Computed values

| compound | symmetry | case | expt. | functional | remark | electron affinity [eV] |
|---|---|---|---|---|---|---|
| SnGe4S2Te3 | R3m | (11-20) surface, 6.1 Å film | - | HSE | - | 4.10 |
| monoclinic Sn<sub>3</sub>Ge<sub>2</sub>S<sub>2</sub>Se<sub>8</sub> | Cm, monoclinic | nanosheet, layer number N = 1 | - | r2SCAN+D3(BJ) | doubtful | 5.56 |
| CdS | R3m | (11-20) surface, 4.1 Å film | CdS (P63mc): electron affinity = 4.8 eV (single crystal, photoemission) | GAM | - | 3.72 |
| rhombohedral Ge<sub>6</sub>SiC(11-20) | R3m, rhombohedral | slab thickness = 3.8 Å | - | r²SCAN | - | 4.38 |